Computed values

## Mn5Si3O12 in Ia-3d, #230
HSEsol results
ΔEf: -2.4 eV/atom

## CsCl-type CoTi
PBE results
total magnetic moment per atom: 0.4 μB/atom

## manganese distannide in I4/mcm, #140
BLYP results
local spin moment on Mn: 3.11 μB
expt.: ordered moment 2.3 μB (tetragonal, for Mn, neutron diffraction)

## rock-salt cobaltous oxide
LDA results
remark: the mean of the levels into which its lower symmetry splits it; the same as its TO mode, since it is a metal in this method
LO phonon frequency at Γ: 373 cm⁻¹
expt.: zone-centre LO phonon 552 cm⁻¹ (rock-salt, 298 K, IR reflectance)

## strontium in Fm-3m, #225
BLYP results
lattice constant a: 6.076 Å
expt.: a = 6.06 Å (fcc, 298 K)

## gamma-trisilicon tetranitride in Fd-3m, #227
PBEsol results
V/N: 8 Å³ per atom
expt.: Si3N4 (P63/m): volume 10.40 Å³/atom (295 K, diffraction)

## forsterite (Mg2SiO4) in Pnma
r2SCAN+D3 results
lattice constant a: 10.126 Å
b: 5.948 Å
length of lattice vector c: 4.738 Å
expt.: a = 10.19, b = 5.978, c = 4.753 Å (diffraction, on the paper's own axes)

## A15 niobium stannide
RPBE results
longitudinal sound velocity: 4.72 km/s
transverse speed of sound: 1.78 km/s
Debye temp.: 224 K
expt.: Debye temperature 234 K (A15)

## lanthanum copper oxytelluride in P4/nmm, #129
LAK results
V/N: 22 Å³ per atom

## cubic spinel trigermanium tetranitride
r²SCAN results
shear modulus of a randomly oriented polycrystal: 182 GPa
isotropic Young's modulus: 438 GPa
effective isotropic Poisson ratio: 0.205
c11: 404 GPa
c12: 169 GPa
c13: 169 GPa
expt.: shear modulus 141 GPa (γ, spinel, nanoindentation)

## titanium tin carbide MAX phase
B3LYP results
V/N: 15 Å³ per atom

## Tl6SI4 in P4/mnc, #128, using the r2SCAN-rVV10 relaxed structure
r2SCAN with spin-orbit coupling results
theoretical band gap: 1.6 eV
expt.: band gap 2.04 eV (direct)

## antifluorite Li2Se in Fm-3m
HSEsol results
ΔEf: -1.4 eV/atom
expt.: formation enthalpy -442.3 kJ/mol (calorimetry)

## full-Heusler SnHfNi2
HSE06 results
lattice constant a: 6.230 Å
expt.: a = 6.237 Å (AlCu2Mn type, powder)

## α-tetraphosphorus trisulfide
PBE+D3 results
ΔEf: -0.1 eV/atom
expt.: formation enthalpy -0.331 eV/atom (298 K)

## barium nickel tetrafluoride in Cmc21, #36
HSE06+D3 results
remark: in its own antiferromagnetic order
total magnetic moment per atom: 0.0 μB/atom

## Ru2USi2 in I4/mmm, #139
optB88-vdW results
remark: in its own antiferromagnetic order
total magnetic moment per atom: 0.0 μB/atom

## PbAg7P3S12 in P21/c, #14
RPBE results
remark: it relaxed far from the starting structure
theoretical band gap: 1.8 eV
expt.: PbAg7P3S12 (monoclinic): band gap 2.09 eV

## ZnNd2BaO5 in I4/mcm, #140
revPBE results
ΔEf: -2.6 eV/atom

## chromium tetraphosphide in C2/c, #15
PBE0 results
theoretical band gap: 1.7 eV

## Mo3Sb7 in Im-3m
LAK results
ΔEf: 0.1 eV/atom

## wurtzite MgTe in P63mc, on the r2SCAN+rVV10 structure
HSE06 with spin-orbit coupling results
theoretical band gap: 3.1 eV
expt.: band gap 3.49 eV (β, wurtzite, direct)

## samarium monoaluminate in Pnma, #62
vdW-DF2 results
shear modulus of a randomly oriented polycrystal: 104 GPa
isotropic Young's modulus: 260 GPa
effective isotropic Poisson ratio: 0.243
c11: 257 GPa
c12: 103 GPa
c13: 91.2 GPa
expt.: shear modulus 123 GPa (perovskite, isotropic aggregate value)

## ZnCs2Ge3Se8 in P212121, #19, using the r2SCAN-rVV10 relaxed structure
r2SCAN with spin-orbit coupling results
theoretical band gap: 1.7 eV
expt.: band gap 2.31 eV (orthorhombic)